Computed values

DFT-PBEsol gives BaCa3Se4 [P4/mmm] a total (electronic + ionic) dielectric constant of 15.9.
DFT-PBEsol predicts that MgHgSe2 [R-3m] has a total (electronic + ionic) dielectric constant of 9.8.
Experiment gives unstrained TiO2 (anatase, I41/amd) a static permittivity of 31. DFT-PBEsol gives anatase TiO2 (ε = +1.5% along [100], all other strain components zero) a total (electronic + ionic) dielectric constant of 63.4.
DFT-PBEsol predicts that tetragonal Ag2ZnTiS4 [I-4, tetragonal] has a total (electronic + ionic) dielectric constant of 12.8.
In the lab, AgTaO3 (R3c) shows a static permittivity of 150 (powder, dielectric measurement at 1 MHz). DFT-PBEsol predicts that cubic perovskite AgTaO3 has a total (electronic + ionic) dielectric constant of 625.5.
DFT (r2SCAN) predicts that tetragonal ordered Ba0.75Ca0.25Te [P4/mmm, tetragonal] has a total (electronic + ionic) dielectric constant of 16.9.
DFT-PBEsol gives tetragonal CsMg4P2As [P4/mmm, tetragonal] (remark: doubtful) a total (electronic + ionic) dielectric constant of 13.8.
DFT-PBEsol predicts that tetragonal ordered Hf0.25Zr0.5Ti0.25O2 [P-42m, tetragonal] (-0.5% biaxial strain parallel to (100)) has a total (electronic + ionic) dielectric constant of 31.1.
DFT (r2SCAN) gives BaHAt [P4/nmm] a total (electronic + ionic) dielectric constant of 10.1.
r²SCAN+D3(BJ)-ATM gives monoclinic Ga2ScAsS3 [Cm, monoclinic] (remark: doubtful) a total (electronic + ionic) dielectric constant of 9.9.
DFT-PBEsol predicts that rhombohedral CsKPtH2 [R3m, rhombohedral] has a total (electronic + ionic) dielectric constant of 6.5.
DFT (r2SCAN) predicts that monoclinic Ga3GeCN3 [Pm, monoclinic] (cell parameters taken from Ga3SiCN3) has a total (electronic + ionic) dielectric constant of 9.8.
DFT-PBEsol predicts that RbHgScF6 [P312] (-2.4% uniaxial strain along [11-20]) has a total (electronic + ionic) dielectric constant of 8.0.
DFT (r2SCAN) predicts that Ca2ThS4 [Cmmm] (-3% uniaxial strain along [001]) has a total (electronic + ionic) dielectric constant of 10.9.
DFT-PBEsol predicts that KBiO2 [C2/c] (+1% biaxial strain in the (010) plane) has a total (electronic + ionic) dielectric constant of 14.0.
r²SCAN+D3(BJ) predicts that trigonal In2Al4P5As [P3m1, trigonal] has a total (electronic + ionic) dielectric constant of 10.4.